Calculated properties

| formula | space group | system | method | remark | result | expt. |
|---|---|---|---|---|---|---|
| tetragonal TiPbO₃ | - | Cd_Ti center, 1 in every 8 substituted | GGA-PBEsol | - | calculated width of the largest electronic gap close to E_F 1.929 eV; calculated gap between the highest occupied and lowest unoccupied levels 0.000 eV | - |
| SnZrSr₂O₆ | P2₁/c | In_Sn center, 1 in every 4 substituted | WC | - | calculated width of the largest electronic gap close to E_F 3.888 eV; calculated gap between the highest occupied and lowest unoccupied levels 0.000 eV | - |
| TiO2-II | Pbcn | - | LDA+U | - | calculated width of the largest electronic gap close to E_F 2.598 eV; calculated gap between the highest occupied and lowest unoccupied levels 2.598 eV | TiO2 (Pbcn): optical gap = 3.18 eV (nanostructure, roughly, taken as an indirect gap, at an unstated temperature, by EELS and diffuse reflectance, on a nanocrystalline powder) |
| Cd₅PbS₆ | Pm | - | HISS | - | calculated width of the largest electronic gap close to E_F 2.495 eV; calculated gap between the highest occupied and lowest unoccupied levels 2.495 eV | - |
| Al₄GaB₃N₈ | Cm | neutral Ga_Al center (site 4 of 4), 32 atoms/cell | HSE | - | calculated width of the largest electronic gap close to E_F 5.494 eV; calculated gap between the highest occupied and lowest unoccupied levels 5.494 eV | - |
| Sn₄HfS₂Se₈ | P3m1 | Pb_Sn center (site 2 of 4), 1 in every 12 substituted | DD-r2SCANH | - | calculated width of the largest electronic gap close to E_F 1.109 eV; calculated gap between the highest occupied and lowest unoccupied levels 1.109 eV | - |
| MnK₂H₆ | Fm3̄m | Re_Mn center, 1 in every 4 substituted | HSE | doubtful | calculated width of the largest electronic gap close to E_F 1.726 eV | - |
| Na4NiTeO6 | P-1 | neutral Ni vacancy, 48-atom cell | r2SCANh | - | calculated width of the largest electronic gap close to E_F 1.099 eV; calculated gap between the highest occupied and lowest unoccupied levels 0.800 eV; net μ_spin per cell 4 μB; maximum spin magnetic moment on a single atom 1.672 μB | - |
| ZnCdMg₆O₈ | Cmmm | Ca_Mg center (site 2 of 2), 1 in every 12 substituted | M06-SX | - | calculated width of the largest electronic gap close to E_F 4.049 eV; calculated gap between the highest occupied and lowest unoccupied levels 4.049 eV | - |
| corundum-type In₂O₃ | - | Li_In center, 6.25% Li substitution | vdW-DF-cx | - | calculated width of the largest electronic gap close to E_F 1.294 eV; calculated gap between the highest occupied and lowest unoccupied levels 0.000 eV | undoped In2O3 (corundum (α), R-3c): optical gap = 3.7 eV |
| Al₅InN₆ | P3m1 | C_N center (site 2 of 6), 16.7% C substitution | WC | doubtful | calculated width of the largest electronic gap close to E_F 0.799 eV | - |
| WO₃ | Pm3̄m | - | HSE | - | calculated width of the largest electronic gap close to E_F 1.634 eV; calculated gap between the highest occupied and lowest unoccupied levels 1.634 eV | WO3 (phase not stated): band gap = 2.7 eV (indirect, approximate) |
| ordered ZnS₀.₆Te₀.₄ | R3m | Cl_S center (site 3 of 3), 1 in every 12 substituted | r2SCAN+D3(BJ) | - | calculated width of the largest electronic gap close to E_F 0.692 eV; calculated gap between the highest occupied and lowest unoccupied levels 0.000 eV | - |
| Pb₄SSeTe₂ | Pm | - | r²SCAN | - | calculated width of the largest electronic gap close to E_F 0.446 eV; calculated gap between the highest occupied and lowest unoccupied levels 0.446 eV | - |
| SnSb₂Te₄ | R3̄m | Al_Sb center, 1 in every 8 substituted | r²SCAN | - | calculated width of the largest electronic gap close to E_F 0.555 eV; calculated gap between the highest occupied and lowest unoccupied levels 0.555 eV | - |
| Bi2S3O12 | C2/c | As substituting for Bi, 1 in 4 | r2SCAN+D3(BJ) | - | calculated width of the largest electronic gap close to E_F 4.954 eV; calculated gap between the highest occupied and lowest unoccupied levels 4.954 eV | - |
| HfS₂ | - | Te_S center in a sheet, 1 in every 24 substituted | HISS | - | calculated width of the largest electronic gap close to E_F 2.267 eV; calculated gap between the highest occupied and lowest unoccupied levels 2.267 eV | - |
| stannite Cu2HgGeS4 | I-42m | Hf substituting for Cu, 1 in 8 | HSE | - | calculated width of the largest electronic gap close to E_F 0.663 eV; calculated gap between the highest occupied and lowest unoccupied levels 0.000 eV | undoped Cu2HgGeS4 (high-temperature orthorhombic, Pmn21): band gap = 1.6 eV |
| ZnMg₂BN₃ | P6₃/mmc | Al_Zn center, 1 in every 6 substituted | HSE | - | calculated width of the largest electronic gap close to E_F 1.448 eV; calculated gap between the highest occupied and lowest unoccupied levels 0.000 eV | - |
| cubic perovskite SrSiO₃ | - | - | rev-vdW-DF2 | - | calculated width of the largest electronic gap close to E_F 3.080 eV; calculated gap between the highest occupied and lowest unoccupied levels 3.080 eV | - |
| IrFr₃F₆ | Fm3̄m | neutral v_Ir center, 40 atoms/cell | DD-r2SCANH | doubtful | calculated width of the largest electronic gap close to E_F 4.443 eV; calculated gap between the highest occupied and lowest unoccupied levels 4.443 eV | - |
| zinc-blende AlP | F4̄3m | Br_P center, 6.25% Br substitution | HSE | - | calculated width of the largest electronic gap close to E_F 1.603 eV; calculated gap between the highest occupied and lowest unoccupied levels 0.000 eV | undoped AlP (F-43m): band gap = 2.45 eV (300 K, indirect absorption edge) |
| ZrCa₆Se₈ | Fm3̄m | neutral Caᵢ center, 30 atoms/cell | HSE | doubtful: the run may have ended in a false, metastable or unconverged electronic or spin state | calculated width of the largest electronic gap close to E_F 2.039 eV; net μ_spin per cell 0.500 μB; maximum spin magnetic moment on a single atom 0.197 μB | - |
| Sr2SnO4 | P42/ncm | Gd substituting for Sr, 1 in 8 | HSE | - | calculated width of the largest electronic gap close to E_F 3.720 eV; calculated gap between the highest occupied and lowest unoccupied levels 0.000 eV | undoped Sr2SnO4 (Cmce): optical gap = 4.6 eV (roughly, at an unstated temperature, by optical absorption) |